Simulation summary

PBEsol predicts that ZrGaSe (space group P4/nmm) has a volume of 19 Å³ per atom.
As measured, unstrained Mg3BN3 (P63/mmc) has a volume of 12.46 Å³/atom (diffraction). PBEsol predicts that low-pressure magnesium boron nitride (-0.5% biaxial strain in the (11-20) plane) has a volume of 12 Å³ per atom.
r2SCAN predicts that YAuOSe (space group No. 67) has a volume of 19 Å³ per atom.
r2SCAN predicts that perovskite YGaO3 has a volume of 11 Å³ per atom.